Simulation summary

We ran DFT (r2SCAN) on PdAu4In [C2/m] and found that its mean atomic volume is 17.5 A^3/atom.
When the Ta-Pt compound TaPt$_2$ [Cmcm] is calculated with r2SCAN+rVV10, the mean atomic volume is 16.0 A^3/atom. Measurements on it find a volume of 15.90 Å³/atom (diffraction).
When CaIrSn3 [I4mm] is calculated with PET-OMAD-S (machine-learned potential), the mean atomic volume is 24.6 A^3/atom.
We ran SOGGA on Mg15Rh3Cu2Hg [C2/m] and found that its mean atomic volume is 19.1 A^3/atom.
We ran DFT (r2SCAN) on Li$_2$EuGeS$_4$ [I-42m] and found that its mean atomic volume is 20.6 A^3/atom.
When the Sc-Ir-Co compound Sc$_3$Ir$_2$Co [Cmmm] is calculated with PET-OMat-S (machine-learned potential), the mean atomic volume is 16.4 A^3/atom.
When IrCuO3 [C2/m] is calculated with DFT (r2SCAN), the mean atomic volume is 11.3 A^3/atom.
When SrGa$_2$O$_4$ (strontium gallium oxide) [Fd-3m] is calculated with DFT-PBEsol, the mean atomic volume is 12.6 A^3/atom. When SrGa2O4 (P21/c) is measured, the volume is 14.42 Å³/atom (diffraction).
When Hf$_2$Sn$_3$Se$_{10}$ (hafnium tin selenide) [C2/m] is calculated with rVV10, the mean atomic volume is 26.7 A^3/atom.
We ran DFT (r2SCAN) on Sc$_8$BiSb$_3$S$_4$ [Fmm2] and found that its mean atomic volume is 22.1 A^3/atom.
We ran DFT-PBEsol on CuIn$_2$SbSe$_2$ [F222] and found that its mean atomic volume is 27.4 A^3/atom.
When Ba$_2$UMnO$_6$ (barium uranium manganese oxide) [Fm-3m] is calculated with DFT-PBEsol, the mean atomic volume is 14.6 A^3/atom.
When SrScCuTe$_3$ (strontium scandium copper telluride) [Cmcm] is calculated with PET-OMAD-S (machine-learned potential), the mean atomic volume is 26.7 A^3/atom.
We ran DFT (r2SCAN) on SrMn$_2$SiGe [Cmcm] and found that its mean atomic volume is 20.2 A^3/atom.
We ran MACE-MPA-0 (machine-learned potential) on ZnCdAs$_8$ (zinc cadmium arsenide) [P-1] and found that its mean atomic volume is 23.6 A^3/atom.
We ran DFT-PBEsol on the Nb-Pt compound Nb$_5$Pt [Cmmm] and found that its mean atomic volume is 16.9 A^3/atom.
We ran DFT (r2SCAN) on PtS (platinum sulfide) [Fm-3m] and found that its mean atomic volume is 15.8 A^3/atom. When PtS (P42/mmc) is measured, the volume is 18.36 Å³/atom (diffraction).
When NbC (niobium carbide) [Amm2] is calculated with SevenNet-0 (machine-learned potential), the mean atomic volume is 11.9 A^3/atom. Experiment gives NbC (Fm-3m) a volume of 11.16 Å³/atom (diffraction).
When Zr3TiNi8 [Immm] is calculated with DFT (r2SCAN), the mean atomic volume is 13.7 A^3/atom.
When monoclinic Ta2ReS5Se [Cm] is calculated with rVV10, the mean atomic volume is 19.7 A^3/atom.
When La4PdPSe2 [P2/m] is calculated with DFT-PBEsol, the mean atomic volume is 27.1 A^3/atom.
When MgCd$_2$HgTe$_4$ (magnesium cadmium mercury telluride) [R3m] is calculated with DFT (r2SCAN), the mean atomic volume is 34.9 A^3/atom.
We ran vdW-DF-cx on delta-TiCu and found that its mean atomic volume is 13.7 A^3/atom. Measurements on it find a volume of 14.08 Å³/atom (diffraction).
When the Cr-Fe compound Cr$_3$Fe [R-3m] is calculated with MACE-MPA-0 (machine-learned potential), the mean atomic volume is 11.7 A^3/atom.